DFT results

PBE+U predicts that Ag₂Co₂Ge₂O₇ (Ama2) has a net magnetization of 0.00 Bohr magnetons per atom.

WC predicts that PtPdNi2 (C2/m) (+2% uniaxial strain along [100]) has a net magnetization of 0.51 Bohr magnetons per atom.

SCAN predicts that SrCaFeTaO₆ (F-43m) has a net magnetization of 0.50 Bohr magnetons per atom.

PBE+U gives LiGdGe₂O₆ (C2/c) a net magnetization of 0.70 Bohr magnetons per atom.

LDA gives WVS₄ (Cmmm) a net magnetization of 0.00 Bohr magnetons per atom.

GGA-PBE gives FeNiB₂ (I-4m2) (+3.6% (100) biaxial strain, out-of-plane dimension fixed) a net magnetization of 0.34 Bohr magnetons per atom.

GGA-PBE predicts that Pb₂MnHgO₄ (P4/mmm) has a net magnetization of 0.00 Bohr magnetons per atom.

r²SCAN gives Pd₄Ni₃ (R-3m) (ferromagnetic order) a net magnetization of 0.57 Bohr magnetons per atom.

PBE0 gives Na₂Mn₂AsSb (P4mm) (+2.4% axial strain in the [110] direction) a net magnetization of 0.00 Bohr magnetons per atom.

LDA predicts that cubic perovskite barium ruthenate (pressurized to 4 GPa) (remark: doubtful) has a net magnetization of 0.19 Bohr magnetons per atom. Experiment gives BaRuO3 (3C cubic perovskite, Pm-3m) at ambient pressure a saturation moment per atom of 0.16 μB.

GGA-PBE gives Ca₂TiVO₆ (P4/mmm) (remark: doubtful) a net magnetization of 0.06 Bohr magnetons per atom.

GGA-PBE gives Sr₂CoMnO₅ (P4/mmm) a net magnetization of 0.63 Bohr magnetons per atom.

GGA-PBE predicts that Ni₂MnSn (Fm-3m) (using the Ni₂MnGa cell parameters) has a net magnetization of 0.93 Bohr magnetons per atom. Experimentally, unstrained Ni2MnSn (L21, Fm-3m) has a saturation moment per atom of 1.01 μB.

GGA-PBE gives dicobalt germanide (Co₂Ge) (Pnma) ((010) in-plane biaxial strain of -2%) a net magnetization of 0.31 Bohr magnetons per atom.

PBE+D3 predicts that CuZnSn2O6 (R3) (at 4 GPa) has a net magnetization of 0.10 Bohr magnetons per atom.

r²SCAN predicts that Ca₂MnGe₂O₈ (P4bm) has a net magnetization of 0.00 Bohr magnetons per atom.